{"compound": "SnAlS2", "space_group": "#140", "method": "HSE06", "volume [Å3/atom]": 24.0}
{"compound": "AgMgSe2O6", "space_group": "#12", "system": "ε_[100] = -1.2%, uniaxial", "method": "HSE12", "volume [Å3/atom]": 14.7}
{"compound": "OsLaRa2O6", "space_group": "#225", "method": "r2SCAN", "remark": "not the ground state", "volume [Å3/atom]": 16.3}
{"compound": "Ba2ScZrO6", "space_group": "Fm-3m", "method": "PET-OMAD-S (machine-learned potential)", "volume [Å3/atom]": 14.5}
{"compound": "AuIn3As4", "space_group": "#121", "method": "r2SCAN", "volume [Å3/atom]": 27.5}
{"compound": "layered LiCrO2", "space_group": "R-3m", "experiment": "volume = 8.76 Å³/atom (diffraction)", "method": "r2SCAN", "volume [Å3/atom]": 8.8}
{"compound": "SnCu2Te3", "space_group": "#44", "method": "r2SCAN", "volume [Å3/atom]": 28.7}
{"compound": "NiScF6", "space_group": "#148", "system": "1.5 GPa", "method": "PBEsol", "remark": "doubtful", "volume [Å3/atom]": 11.9}
{"compound": "Pb3HgSe3Te", "space_group": "#160", "system": "6 GPa", "method": "r2SCAN", "volume [Å3/atom]": 25.3}
{"compound": "Zr2PSeS", "space_group": "#10", "method": "optPBE-vdW", "volume [Å3/atom]": 22.4}
{"compound": "Sn2GaAlBa", "space_group": "#119", "method": "r2SCAN", "volume [Å3/atom]": 28.1}
{"compound": "Sc3Sb2Se", "space_group": "#71", "system": "ε_[100] = -1.2%, uniaxial", "method": "PET-OMAD-S (machine-learned potential)", "volume [Å3/atom]": 22.7}